DFT results

We ran HSE06 hybrid DFT on cubic Sr₆NbO₈ (Fm3̄m, no. 225) and found that its atomic volume is 17.1 Å³ per atom.

We ran r2SCAN meta-GGA on orthorhombic Mg₅HfPt₆ (Cmmm, no. 65) and found that its atomic volume is 16.0 Å³ per atom.

When AgZnInSe3 (Cm) is calculated with HSE06 hybrid DFT, the atomic volume is 26.5 Å³ per atom.

When trigonal Sc₃PtCu₂ (P3̄m1, no. 164) is calculated with r2SCAN meta-GGA, the atomic volume is 17.2 Å³ per atom.

We ran r2SCAN+D4 on orthorhombic Te₂SeO₇ (Pmn2₁, no. 31) and found that its atomic volume is 15.2 Å³ per atom.

We ran r2SCAN meta-GGA on tetragonal Cs₃W₂N₅ (I4₁, no. 80) and found that its atomic volume is 23.2 Å³ per atom.

When rhombohedral Rb₂Pd(IO₃)₆ (R3̄, no. 148) is calculated with r2SCAN meta-GGA, the atomic volume is 16.0 Å³ per atom.

We ran r2SCAN+rVV10 on orthorhombic La₂SbN (Cmce, no. 64) and found that its atomic volume is 26.8 Å³ per atom.

When SrPbGeO4 (P212121) is calculated with r2SCAN meta-GGA, the atomic volume is 15.7 Å³ per atom.

When hexagonal Ta₃AlC₂ (P6₃/mmc, no. 194) is calculated with r2SCAN meta-GGA, the atomic volume is 13.2 Å³ per atom. Experimentally, it has a volume of 13.32 Å³/atom (293 K, diffraction).

We ran r2SCAN+rVV10 on orthorhombic CaTaO₂N (Pmc2₁, no. 26) and found that its atomic volume is 12.2 Å³ per atom.

We ran r2SCAN+rVV10 on triclinic PdSb₇Te₁₆F₄₈ (P1, no. 1) and found that its atomic volume is 17.8 Å³ per atom.

When orthorhombic La₅RuSn₂ (Pbam, no. 55) is calculated with r2SCAN+rVV10, the atomic volume is 31.3 Å³ per atom.

We ran r2SCAN meta-GGA on orthorhombic Mg₂Ag₃Ga₃ (Pmmm, no. 47) and found that its atomic volume is 17.4 Å³ per atom.

We ran r2SCAN meta-GGA on monoclinic W₃₂C₁₅O (C2, no. 5) (non-spin-polarized) and found that its atomic volume is 12.5 Å³ per atom.

When tetragonal RbSr₂Nb₃O₁₀ (P4/mbm, no. 127) is calculated with r2SCAN meta-GGA, the atomic volume is 14.6 Å³ per atom. Experiment gives RbSr2Nb3O10 (P4/mmm) a volume of 14.48 Å³/atom (diffraction).